crystal	space group	theory	result	lab value
PdSn2	Fm-3m	PET-OMAD-S (machine-learned potential)	longitudinal speed of sound in a polycrystal 3.536 km/s; transverse speed of sound in a polycrystal 1.304 km/s; elastic Debye temperature 156.5 K	PdSn2 (tetragonal, I41/acd): Debye temperature 172.2 K (calorimetric, low-temperature heat capacity)
Hf2WSSe5	P3m1	rVV10	formation energy -0.9 eV/atom	-